Computed values

At the AM05 level, indium incorporated on the niobium sublattice (InNb) in rhombohedral potassium niobate (space group R3m, rhombohedral) (1 in 7) (remark: doubtful) shows a net spin moment of the cell of 1.973 μB.
According to DFT-PBEsol, the (101) surface of CaPd2Au4 (space group I4/mmm) (4.2 Å film) has a calculated band gap of 0.0 eV.
According to DFT-PBEsol, SrSn₅Te₆(010) (space group C2/m, monoclinic) (13.5 Å film) has an ionization energy of 4.7 eV.
According to DFT-PBEsol, CsHIF₇(010) (space group P1̄, triclinic) (15.5 Å film) has a calculated smallest direct gap of 4.582 eV.
According to DFT (r2SCAN), a neutral Sn vacancy (8-fold site) in BaPdSn3 (space group I4mm) (25-atom cell) has a density of states within about 0.4 eV of the Fermi level of 0.385 states/eV per atom.
At the BEEF-vdW level, zinc incorporated on the ruthenium sublattice (ZnRu) in Ca₂Ru₂O₇ (space group I4₁/amd, tetragonal) (1 in 8) shows a substitution energy of 1.3 eV.
According to vdW-DF-cx, a neutral Cu interstitial in TaW3S5Se3 (space group P3m1) (36-atom cell) has a density of states within about 0.4 eV of the Fermi level of 0.186 states/eV per atom.
At the DFT (r2SCAN) level, CdHg₆SeTe₄S₂ (space group Cm, monoclinic) shows a density of 7.393 g/cm³, a mean distance to the nearest neighbour of 2.662 Å, a lattice constant a of 32.01 Å, a lattice constant b of 4.484 Å, a lattice constant c of 6.285 Å and a β of the conventional cell of 101.2 °.
At the vdW-DF3-opt2 level, bismuth incorporated on the antimony sublattice (BiSb) (site 3 of 4) in La₄Ni₃Sb₈ (space group P4̄m2, tetragonal) (12.5% Bi) shows a density of states within about 0.4 eV of the Fermi level of 0.575 states/eV per atom.
At the optB88-vdW level, a neutral vacancy on the oxygen sublattice (VO) (site 2 of 2) in La₂IrRhP₂O₂ (space group P4̄m2, tetragonal) (32-atom cell, from the pure elements) (remark: doubtful: it includes the strain energy of another functional's geometry) shows a defect formation energy of 5.6 eV.
According to DFT (r2SCAN), Hf₂CuZn₆(0001) (space group P3̄m1, trigonal) (11.1 Å film) has a mean distance to the nearest neighbour of 2.538 Å, a distance between the film's outermost nuclei of 9.315 Å and a shortest distance between two atoms of 2.439 Å.
According to TASK, Sn substituting for Si in chalcopyrite ZnSiAs2 (space group I-42d) (1 in 8) has a median energy of the optical transitions of 4.951 eV.
When undoped SrY2O4 (Pnma) is measured, the band gap is 6.1 eV (vacuum-ultraviolet reflectance). According to hybrid DFT (HSE06), indium incorporated on the yttrium sublattice (InY) in strontium yttrium oxide (SrY₂O₄) (space group Fd3̄m, cubic) (1 in 8) has a calculated widest gap near the Fermi level of 4.773 eV and a calculated gap between filled and empty levels of 4.773 eV.
At the r²SCAN+D3(BJ) level, Te substituting for S in TaSn3SSe7 (space group P3m1) (1 in 4) shows a density of states within about 0.4 eV of the Fermi level of 0.194 states/eV per atom.
According to BLYP, LaNi₂Zn₅ (space group Immm, orthorhombic) has a calculated band gap of 0.0 eV.
According to TM, a neutral vacancy on the bismuth sublattice (VBi) in Au₃InSbBi (space group P2₁/m, monoclinic) (24-atom cell) has a density of states within about 0.4 eV of the Fermi level of 0.408 states/eV per atom.